{"formula": "ZrPtSi", "sg": "P4_2/mmc", "xc": "DFT-PBEsol", "density of states within about 0.4 eV of the Fermi level [states/eV per atom]": 0.637, "energy relative to the F-43m order [meV/atom]": 446.4}
{"formula": "ScGaO3", "sg": "R32", "xc": "MACE-MPA-0 (machine-learned potential)", "shear modulus (Hill average) [GPa]": 76.42, "Young's modulus (Hill average) [GPa]": 200.4, "elastic constant C11 [GPa]": 304.9, "elastic constant C12 [GPa]": 140.8, "elastic constant C13 [GPa]": 112.0, "elastic constant C33 [GPa]": 264.7}
{"formula": "In3P2Sb", "sg": "P3m1", "xc": "DFT (LDA)", "volume [Å³ per atom]": 27.8}
{"formula": "Ta3VO10", "sg": "Amm2", "xc": "HSEsol", "theoretical smallest direct gap [eV]": 3.368}
{"formula": "CoGa3", "sg": "P42/mnm", "case": "+2% uniaxial strain along [100]", "experiment": "unstrained CoGa3 (P42/mnm): volume 15.64 Å³/atom (diffraction)", "xc": "DFT-PBE", "volume [Å³ per atom]": 16.1}
{"formula": "beryllium (Be)", "sg": "P6_3/mmc", "experiment": "volume 8.11 Å³/atom (diffraction)", "xc": "SevenNet-l3i5 (machine-learned potential)", "volume [Å³ per atom]": 7.9}
{"formula": "La2Ni2Ga3Al", "sg": "Amm2", "xc": "DFT-PBEsol", "density of states within about 0.2 eV of the Fermi level [states/eV per atom]": 0.695}
{"formula": "Li4PtPdF12", "sg": "R-3m", "xc": "DFT-PBE", "volume [Å³ per atom]": 14.3}
{"formula": "In4TeSe2S", "sg": "Fmm2", "case": "(001) in-plane biaxial strain of -1%", "xc": "DFT-r2SCAN", "energy relative to the unstrained cell [meV/atom]": 1.139, "mean in-plane stress, positive in tension [GPa]": -0.605}
{"formula": "Sc2InGaO6", "sg": "R3", "case": "uniaxial [1-100] strain of +3%", "xc": "DFT (LDA)", "remark": "doubtful", "hole mass (harmonic mean over directions) [m_e]": 1.851}
{"formula": "potassium metatantalate (KTaO3)", "sg": "Pm-3m", "case": "uniaxial ε_[111] = -4.5%, ε⊥ = 0", "xc": "DFT-PBE", "energy relative to the unstrained cell [meV/atom]": 28.89, "uniaxial stress, positive in tension [GPa]": -15.85}
{"formula": "RbH2PO3Te", "sg": "Cm", "xc": "DFT-PBEsol", "mean distance from the Rb site to its 4 nearest neighbours [Å]": 3.057}
{"formula": "TaNbC2", "sg": "P-6m2", "case": "-1.5% biaxial strain in the (0001) plane", "xc": "DFT-PBE", "lattice constant a [Å]": 3.009, "lattice constant c [Å]": 11.57, "density [g/cm³]": 10.90, "mean distance to the nearest neighbour [Å]": 2.259, "shortest distance from Ta to its first shell of neighbours [Å]": 2.257, "longest distance from Ta to its first shell of neighbours [Å]": 2.263}
{"formula": "ilmenite TiFeO3", "sg": "R-3", "experiment": "ordered moment 4 μB (ilmenite, for Fe)", "xc": "WC", "density of states within about 0.2 eV of the Fermi level [states/eV per atom]": 0.395, "spin polarisation near the Fermi level [%]": -100, "largest spin moment on one atom [μB]": 3.515}
{"formula": "B6N5P", "sg": "P-62m", "xc": "GFN1-xTB (tight binding)", "shear modulus (Hill average) [GPa]": 70.71, "Young's modulus (Hill average) [GPa]": 177.4, "elastic constant C11 [GPa]": 749.5, "elastic constant C12 [GPa]": 241.8, "elastic constant C13 [GPa]": 3.55}
{"formula": "RbZnScN2", "sg": "P-4m2", "xc": "DFT-PBE", "bulk modulus [GPa]": 52}
{"formula": "Nb2Ti6Si7Ge", "sg": "Pmmm", "case": "P = 2 GPa", "xc": "optB88-vdW", "density of states within about 0.4 eV of the Fermi level [states/eV per atom]": 0.608}
{"formula": "Al8P7As", "sg": "Cm", "xc": "DFT-PBE", "volume [Å³ per atom]": 21.2}
{"formula": "InAgO", "sg": "Cmme", "xc": "DFT-PBEsol", "energy of formation [eV per atom]": -0.29}
{"formula": "ordered Sc0.5In0.5N", "sg": "P4/mmm", "case": "uniaxial [110] strain of -1%", "xc": "SevenNet-l3i5+D3(BJ) (machine-learned potential)", "lowest optical phonon at the zone centre (negative if imaginary) [cm⁻¹]": 148.1}
{"formula": "ordered GeS0.125Se0.875", "sg": "Pm", "case": "(001) in-plane biaxial strain of +1.5%", "xc": "HSE06@PBE", "theoretical smallest direct gap [eV]": 1.489}
{"formula": "c-elemental silicon", "experiment": "volume 20.02 Å³/atom (300 K, diffraction)", "xc": "PET-MAD-S 1.6 (machine-learned potential)", "volume [Å³ per atom]": 20.2}
{"formula": "AlBNAs", "sg": "R3m", "case": "P = 2 GPa", "xc": "SevenNet-0 (machine-learned potential)", "volume [Å³ per atom]": 13.1}
{"formula": "sodium ferrite (NaFeO2)", "sg": "C2/m", "case": "(001) in-plane biaxial strain of +1.5%", "experiment": "unstrained NaFeO2 (phase not stated): density 4.05 g/cm³", "xc": "DFT-PBE", "lattice constant a [Å]": 5.455, "lattice constant b [Å]": 3.058, "lattice constant c [Å]": 5.635, "density [g/cm³]": 4.147, "mean distance to the nearest neighbour [Å]": 2.142, "shortest distance from O to its first shell of neighbours [Å]": 2.056}